Computed values

Li2Na2TeSe (R3m), (11-20) face, 9.4 Å thick / GGA-PBEsol / average nearest-neighbor distance ⟨d_NN⟩ 2.704 Å / separation of the film's two opposite outermost atomic planes 7.862 Å / separation of the closest pair of atoms 2.512 Å
Si2CGe (P3m1), (11-20) face, 8.5 Å thick / GGA-PBE / WF 4.2 eV
FeCo, (010)-oriented film, roughly 10 Å in thickness, corresponding to a {110} face of the cubic parent / GGA-PBE / lattice constant a 2.825 Å / lattice constant b 3.997 Å / average nearest-neighbor distance ⟨d_NN⟩ 2.423 Å / thickness between the outermost atoms 8.200 Å
Y2AlGaO6 (R3) / GGA-PBEsol / E_f -3.1 eV/atom
Ti3C2Si (P63/mmc), N substituting for C, 25% N / optB88-vdW / near-Fermi-level density of states (DOS, window half-width ≈ 0.4 eV) 0.360 states/eV per atom
AlBiSc2O6 (R-3) / GGA-PBE / mean atomic volume 13 Å³/atom
Li2Al2Si3GeO12 (P1) / GGA-PBE / E_f -2.6 eV/atom
Al2In2PAs3 (Cm), (010) face, 10.3 Å thick / LDA / ionisation energy 5.3 eV
PbSrCl4, (11-20)-oriented film, approx. thickness: 8 Å, orientation: {110} (parent cubic basis), substitution: Ca for outermost Pb / LDA / calculated minimum direct energy gap 3.746 eV
α-InI3O9 / SevenNet-0+D3(BJ) (machine-learned potential) / mean atomic volume 16 Å³/atom; vs experiment: volume = 15.97 Å³/atom (293 K, diffraction)
tetragonal silicon disulfide (I-42d), (110) face, 7.6 Å thick / HSE / calculated minimum direct energy gap 3.411 eV
InPN2 (P3m1), sheet, 4 layers / PBE+D3(BJ) (remark: doubtful) / WF 4.1 eV
LuMg (P-6m2) / GGA-PBEsol (remark: doubtful) / near-Fermi-level density of states (DOS, window half-width ≈ 0.2 eV) 1.230 states/eV per atom
W2Ti3Si3 (P63/mcm) / r²SCAN / mean atomic volume 15 Å³/atom
cubic boron arsenide (F-43m), (110) face, 8.5 Å thick / GGA-PBE / specific surface energy 1.5 J/m²
hcp nickel (P63/mmc), (0001) face, 4.0 Å thick / vdW-DF-C09 / WF 5.0 eV; vs experiment: Ni (Fm-3m): work function = 5.15 eV (clean metal electrode)
B2 RhMg / GGA-PBE / lattice constant a 3.123 Å; vs experiment: a = 3.099 Å (X-ray powder diffraction)
GeSi5N8 (I-4), neutral Ge-on-Si antisite (GeSi) (site 1 of 2), 28-atom supercell / PBEsol+D3(BJ) / calculated maximum bandgap in the neighbourhood of the Fermi energy 3.490 eV / calculated HOMO-LUMO gap 3.490 eV
niobium arsenide (I41md), (100) face, 5.2 Å thick / GGA-PBE / WF 4.6 eV
TaTiSi4 (F222), (110) face, 6.3 Å thick / GGA-PBE / WF 4.2 eV
GeSi3 (R3m), (11-20) face, 7.8 Å thick hydrogen-passivated film / GGA-PBEsol / ionisation energy 4.7 eV
Zn2PdAu (Fm-3m) / GGA-PBEsol (remark: doubtful: it includes the strain energy of another functional's geometry) / E_f -0.4 eV/atom
CoNiIn2 (P4/mmm), (110) surface, 8.6 Å film / MACE-MPA-0 (machine-learned potential) / specific surface energy 1.0 J/m²
AuRbI2Br (P-1) / GGA-PBE (remark: doubtful: it includes the strain energy of another functional's geometry) / ΔE_mix vs. C2/m RbAuI3 and C2/m RbAuBr3 3.187 meV atom⁻¹